Simulation summary

- Pb2HfTiO6 [P4mm, tetragonal]: DFT-PBE calculated smallest direct gap 2.872 eV
- NiCu [I41/amd]: DFT-PBE lattice constant a 3.575 Å, lattice constant c 7.070 Å, density 8.985 g/cm³, mean distance to the nearest neighbour 2.514 Å, shortest distance from Ni to its first shell of neighbours 2.514 Å, longest distance from Ni to its first shell of neighbours 2.528 Å
- TaHfSi2 [R-3m]: MACE-MPA-0 (machine-learned potential) (remark: without LO-TO splitting) highest zone-center phonon 342 cm-1
- EuMn2Sb2 [P3m1], at 6 GPa: DFT-PBE volume 23.4 Å³/atom [measured: EuMn2Sb2 (P-3m1) at ambient pressure: volume 27.71 Å³/atom (diffraction)]
- PbSbAsO6 [P-31c, trigonal], -2.4% biaxial strain in the (0001) plane: HSE06@PBE calculated smallest direct gap 3.986 eV
- NbSe2, sheet: DFT-PBEsol work function 5.58 eV
- InGaNAs [R3m, rhombohedral], +1% uniaxial strain along [0001]: DFT-PBE density of states within about 0.2 eV of the Fermi level 0.115 states/eV per atom, energy relative to the unstrained cell 0.844 meV/atom, uniaxial stress, positive in tension 1.379 GPa
- NbMoS4 [P-6m2, hexagonal], -0.5% uniaxial strain along [1-100]: DFT (LDA) volume 17.5 Å³/atom
- Al5P2As2Sb [I-4m2, tetragonal]: DFT (LDA) bulk modulus 76 GPa
- GeSi4 [R-3m, rhombohedral], +1.5% uniaxial strain along [1-100]: GFN1-xTB (tight binding) volume 22.6 Å³/atom
- TiO2 [P3_121, trigonal]: Buckingham (force field) volume 21.4 Å³/atom [measured: TiO2 (P42/mnm): volume 10.39 Å³/atom (diffraction)]
- Ba4BiSb [Cmcm]: DFT-PBEsol formation energy -0.83 eV/atom
- HfZrC2 [R-3m, rhombohedral], -2% biaxial strain in the (0001) plane: DFT-PBEsol lattice constant a 3.214 Å, lattice constant c 16.25 Å, density 10.07 g/cm³, mean distance to the nearest neighbour 2.292 Å, shortest distance from C to its first shell of neighbours 2.286 Å, longest distance from C to its first shell of neighbours 2.309 Å
- W3TaSi5 [Cm]: SevenNet-l3i5 (machine-learned potential) bulk modulus 215 GPa
- GaY2N3 [P3m1]: DFT (LDA) (remark: doubtful: it includes the strain energy of another functional's geometry) formation energy -1.55 eV/atom
- TaNbAsP [Imm2, orthorhombic], +2% biaxial strain in the (001) plane, other dimensions held: DFT-PBE mean distance to the nearest neighbour 2.597 Å, shortest distance from As to its first shell of neighbours 2.655 Å, longest distance from As to its first shell of neighbours 2.655 Å